formula  space group  case  theory  remark  result  expt.
In3AsSSe2  Pmn2_1, orthorhombic  (100) surface plane, 10.3 Å thick film  BEEF-vdW  -  computed smallest direct gap 0.988 eV  -
TiSe2  Fd-3m  (001) surface, 7.5 Å film  r2SCAN  doubtful: the gap is so narrow that the bands may be crossed or inverted  computed smallest direct gap 0.020 eV  TiSe2 (P-3c1): band gap = 0.11 eV (film, 2 layers, 10 K, ARPES)
MgPb2S2Se  P-3m1, trigonal  (11-20) surface plane, 8.1 Å thick film  HSE06  -  computed smallest direct gap 2.464 eV  -
wurtzite-stannite Li2CdGeS4  -  -  HSE06  -  computed smallest direct gap 3.465 eV  optical gap = 3.15 eV (powder, direct, diffuse reflectance)
Cu2O  Cmcm  (100) surface, 3.7 Å film  HSE06  -  computed smallest direct gap 2.162 eV  bulk Cu2O (Pn-3m): band gap = 2.1 eV (direct)
strontium selenite  P2_1/m, monoclinic  -  HSE12  -  computed smallest direct gap 5.525 eV  -
HfSHBr  R3m, rhombohedral  -  HSE06+D3  -  computed smallest direct gap 3.364 eV; direction-averaged hole mass mh (harmonic mean) 0.835 m_e  -
Hg4ZnSe2Te3  Imm2, orthorhombic  (100) surface plane, 8.9 Å thick film  HSE06  -  computed smallest direct gap 1.206 eV  -
InAlO3  R3c, rhombohedral  (11-20) surface plane, 10.3 Å thick film  HISS  -  computed smallest direct gap 4.387 eV  -
Al3As2Sb  P6_3mc, hexagonal  (10-10) surface plane, 7.1 Å thick film  PBEsol  -  computed smallest direct gap 0.953 eV  -
RbBaBr3  Pmmn, orthorhombic  (100) surface plane, 12.2 Å thick film  LDA  -  computed smallest direct gap 3.765 eV  -
MgPb4S2Se3  R3m, rhombohedral  (11-20) surface plane, 8.3 Å thick film  HISS+SOC  doubtful: the cells may differ in a second way, such as a distortion that only some of them made, so their differences needn't come from the stated change  computed smallest direct gap 1.969 eV  -
GaAlAsSb  Pmc21  (010) surface, 21.6 Å film  HSE06  -  computed smallest direct gap 0.889 eV  -
Sn4PtS8Se2  Cm  -  HISS  -  computed smallest direct gap 2.283 eV  -
lead hafnate  R-3, rhombohedral  -  r²SCAN+SOC  -  computed smallest direct gap 3.584 eV  PbHfO3 (perovskite, Pbam): band gap = 3.4 eV (optical measurement)
In2Al2P3As  P3m1  (11-20) surface, 8.1 Å film  HSE06  -  computed smallest direct gap 2.548 eV  -
indium sulfide  Pbam, orthorhombic  -  HSE06+D3(BJ)  -  computed smallest direct gap 2.132 eV; direction-averaged hole mass mh (harmonic mean) 0.788 m_e  In2S3 (β, tetragonal, spinel type, I41/amd): smallest direct gap = 2.03 eV
KLuO2  R-3m, rhombohedral  (11-20) surface plane, 10.1 Å thick film  HSE06  -  computed smallest direct gap 3.392 eV  -
hafnium oxide  C2/m, monoclinic  -  PBEsol  -  computed smallest direct gap 4.978 eV  HfO2 (monoclinic, P21/c): smallest direct gap = 5.61 eV (powder, 300 K, diffuse reflectance)
PdSnSe4  P2/m, monoclinic  atomically thin sheet, 1 layer thick  HSE06+D3(BJ)  -  computed smallest direct gap 1.271 eV  -
PtGaS  P21  -  HSE06  -  computed smallest direct gap 0.701 eV  -
GaAl4P2As3  Imm2, orthorhombic  (100) surface plane, 7.9 Å thick film  HSE12  -  computed smallest direct gap 2.629 eV  -
Sn2SSe3  P2/m, monoclinic  -  LDA  -  computed smallest direct gap 0.741 eV  -
PtNiS4  P2/m, monoclinic  atomically thin sheet, thickness of 2 layers  N12-SX  -  computed smallest direct gap 1.157 eV  -